Computed values

MACE-MPA-0 (machine-learned potential) run on Sc2IrCu in Fm-3m (remark: without LO-TO splitting) finished: highest zone-center phonon frequency = 210 cm-1
DFT-r2SCAN run on Li2BaBiP in I4mm finished: density = 5.323 g/cm³, mean distance to the nearest neighbour = 2.838 Å, lattice constant a = 4.665 Å, lattice constant c = 11.22 Å, mean distance from the Bi site to its 5 nearest neighbours = 2.809 Å
DFT (LDA) run on NaAgYInI6 in R3 finished: volume = 35.9 Å³/atom
r2SCANh run on Ag2CdSnSTe3 in Cm finished: computed smallest direct gap = 0.655 eV
PBEsol+DMFT run on LuRu2GeSi in Fmm2 finished: largest lasting moment of a d shell in the paramagnet = 0.087 μB, largest instantaneous moment of a d shell = 1.431 μB, mass enhancement of the quasiparticles = 1.087
DD-RSH-CAM run on HfPtO4 in I4_1md finished: computed band gap = 3.65 eV
PET-OMat-S (machine-learned potential) run on AlBN2 in P-4m2, at a pressure of 5 GPa finished: volume = 8.0 Å³/atom
DFT-PBEsol run on NbRuPd in P6_3/mmc (remark: without LO-TO splitting) finished: highest zone-center phonon frequency = 245 cm-1
Stillinger-Weber (force field) run on Cd2HgSe3 in Cc finished: volume = 27.8 Å³/atom
PET-OMat-S (machine-learned potential) run on Zr5Si in R32 (remark: without LO-TO splitting) finished: highest zone-center phonon frequency = 302 cm-1
DFT-HSE06 run on zinc oxide in I4cm, under biaxial strain of -4.5% in the (110) plane, other dimensions fixed finished: computed smallest direct gap = 2.843 eV; vs lab value: unstrained ZnO (P63mc): band gap 3.4 eV
DFT-PBEsol run on Cd6ZnSe7 in R3m finished: volume = 27.3 Å³/atom
r2SCAN+D3(BJ) run on HfZrTiTe6 in P312 (remark: without LO-TO splitting) finished: highest zone-center phonon frequency = 229 cm-1
Stillinger-Weber (force field) run on Zn7S6Te in Imm2 finished: shear modulus (Hill average) = 28.98 GPa, Young's modulus (Hill average) = 78.22 GPa, highest zone-centre vibration of the computed cell = 460.4 cm⁻¹, Poisson's ratio (Hill average) = 0.350, longitudinal speed of sound in a polycrystal = 5.365 km/s, transverse speed of sound in a polycrystal = 2.579 km/s
MS-PBEl run on Nb4Au3 in P6/mmm, cell parameters taken from Nb4Cu3 (remark: doubtful) finished: density of states within about 0.2 eV of the Fermi level = 0.679 states/eV per atom
DFT-PBEsol run on VFeBi in P6_3/mmc finished: elastic constant C33 = 251.5 GPa, elastic constant C44 = 21.42 GPa, Poisson's ratio (Hill average) = 0.385, longitudinal speed of sound in a polycrystal = 4.050 km/s, transverse speed of sound in a polycrystal = 1.753 km/s, elastic Debye temperature = 237.1 K
r2SCAN+D4 run on Hg3ZnSeTe3 in Pmm2, +0.8% biaxial strain in the (001) plane finished: volume = 31.9 Å³/atom
LAK run on Ru2TiCN2 in I4/mmm, cell parameters taken from Hf2TiCN2 finished: density of states within about 0.2 eV of the Fermi level = 0.767 states/eV per atom, spin polarisation near the Fermi level = -68.94 %, largest spin moment on one atom = 1.182 μB
DFT-PBEsol run on La3LuNa4O4 in I4mm finished: formation energy = -1.89 eV/atom
HSE12s run on diiron silicide in P-3m1, sheared by +2.25% between the [0001] and [11-20] axes finished: density of states within about 0.2 eV of the Fermi level = 0.300 states/eV per atom, spin polarisation near the Fermi level = -21.05 %, largest spin moment on one atom = 3.300 μB, energy relative to the unstrained cell = -25.32 meV/atom, shear stress = 0.041 GPa
DFT-PBEsol run on RhCu in Pm-3m finished: bulk modulus = 219 GPa
r2SCAN+rVV10 run on Ca3Bi2Se6 in R-3m finished: computed band gap = 1.25 eV
EAM (force field) run on CoNi2 in I4/mmm, under biaxial strain of -0.5% in the (001) plane finished: volume = 11.7 Å³/atom
DFT-r2SCAN run on CaSnO2S in P4mm (remark: doubtful) finished: hole mass (harmonic mean over directions) = 1.173 m_e